At the r²SCAN level, cadmium metastannate (CdSnO3) in C2/m, no. 12 (uniaxial strain ε = +1.2% along [010]) (remark: doubtful) shows a hole conductivity effective mass (directional harmonic mean) of 2.938 mₑ. At the r²SCAN level, fcc platinum (at a pressure of 10 GPa) shows an average volume per atom of 15 Å3/atom. When Pt (Fm-3m) at ambient pressure is measured, the volume is 15.08 Å³/atom (diffraction). According to GGA-PBEsol, normal spinel manganese gallium oxide (uniaxial strain ε = +3% along [110]) has a calculated E_g of 0.8 eV. At the HSE06@PBE level, Y2GeSiO7 in Cm, no. 8 (+1% biaxial strain parallel to (010), zero out-of-plane strain) shows a calculated E_g of 6.1 eV.